Calculated properties

At the AFQMC level, KNa2PO3S in Cm shows an E_coh of 4.325 eV per atom.
At the HSE06 hybrid DFT level, rhombohedral Ca2Mg3Au in R-3m (remark: doubtful) shows a density of states within about 0.2 eV of the Fermi energy of 0.555 states/eV per atom.
At the DFT-LDA level, trigonal ZrTi2Ni3Si3 in P3m1 (+3% (0001) biaxial strain) shows an energy relative to the unstrained structure of 25.65 meV per atom and an average in-plane stress (tensile positive) of 9.232 GPa.
At the r²SCAN+rVV10 level, rhombohedral Be3ZnSeTe3 in R3m shows an atomic volume of 22.5 Å³ per atom.
According to GGA-PBEsol, rhombohedral Ti2CS in R3m (in the Hf2CS lattice) (remark: doubtful) has a bulk resistivity at room temperature of 57.4 micro-ohm cm. In the lab, unstrained Ti2CS (MAX phase, P63/mmc) shows a resistivity of 52 μΩ cm (300 K, residual resistivity ratio 2.3).
According to r²SCAN+D3(BJ)-ATM, Ca2S3O3 in C2 (remark: doubtful) has a mean high-frequency relative permittivity of 5.585 and a directionally averaged long-wavelength refractive index of 2.363.
At the r2SCAN meta-GGA level, rhombohedral KLi2P in R3m (remark: doubtful) shows a directionally averaged hole effective mass (harmonic mean) of 0.622 m0.
According to HSE06 hybrid DFT, In3Al2As5 in I-4m2 has a computed direct band gap of 1.153 eV.
According to r2SCAN meta-GGA, tetragonal NaAgC2 in P4/mmm has a directionally averaged hole effective mass (harmonic mean) of 0.894 m0.
According to DFT-LDA, trigonal SrMg5As4 in P-3m1 has a computed E_gap of 0.93 eV.
According to GGA-PBEsol, delafossite AgAlO2 in R-3m (+1.6% (10-10) biaxial strain) has an energy relative to the unstrained structure of 7.148 meV per atom and an average in-plane stress (tensile positive) of 6.314 GPa.
According to GGA-PBEsol, hexagonal VPdS2 in P-6m2 (remark: without LO-TO splitting) has a maximum zone-center phonon frequency (no LO-TO splitting) of 542 cm-1.
At the r2SCAN meta-GGA level, pyrochlore Lu2V2O7 in Fd-3m (ε_[110] = +2.4%, uniaxial) shows a lowest zone-center optical phonon frequency (negative if imaginary) of -108.0 cm-1.
At the HSE12s level, Ni3PtAl4 in Pmmm shows a computed E_gap of 0.00 eV.
At the HSE06 hybrid DFT level, zinc-blende GaN in F-43m shows a unit-cell edge length a of 4.498 Å, a mass density of 6.112 g/cm^3, a ⟨dNN⟩ of 1.948 Å and a mean nearest-neighbour (NN) distance of gallium for a coordination number of 4 of 1.948 Å. Measurements on it find a = 4.52 Å (cubic, 300 K) and a density of 6.095 g/cm³ (zincblende).
According to AM05, tetragonal Ti2SiC in P4/mmm (ε_[100] = -0.5%, uniaxial) has a density of states within about 0.2 eV of the Fermi energy of 0.219 states/eV per atom and an avg. Fermi velocity vF of 3.334 10⁵ m/s.
At the PET-MAD-S 1.6 (machine-learned potential) level, cubic NaLiAgBi in F-43m shows an E_f of -0.36 eV per atom.
At the PET-OMat-S (machine-learned potential) level, tetragonal Mg4AuTl in I422 shows a bulk modulus B of 45 GPa.
According to HSE12+SOC, tetragonal ordered Cd0.25Zn0.75Se in P-4m2 has a computed E_gap of 2.20 eV. In experiments on Cd0.25Zn0.75Se (alloy, F-43m), the band gap is 2.46 eV (film, 15 K, photoluminescence).
According to GGA-PBEsol, monoclinic Sr4Pt in P2/m (in the Ba4Pt lattice) has a lowest zone-center optical phonon frequency (negative if imaginary) of 26.20 cm-1.
According to GGA-PBEsol, monoclinic ordered LaSn0.25Ge0.75 in Cm (-1% (010) biaxial strain) (remark: without LO-TO splitting) has a maximum zone-center phonon frequency (no LO-TO splitting) of 176 cm-1.
According to r2SCAN meta-GGA, half-Heusler ZrCoBi (+2% [110] uniaxial strain, lateral dimensions fixed) has an energy relative to the unstrained structure of 5.176 meV per atom and a tension-positive uniaxial stress of 4.111 GPa.
At the GGA-PBEsol level, orthorhombic ordered Ba0.5Sr0.5O2 in Cmmm (+0.5% (100) biaxial strain) shows an atomic volume of 15.1 Å³ per atom.
According to HSE06 hybrid DFT, rhombohedral Ti2GaO in R3m has a density of states within about 0.2 eV of the Fermi energy of 0.520 states/eV per atom and an avg. Fermi velocity vF of 2.788 10⁵ m/s.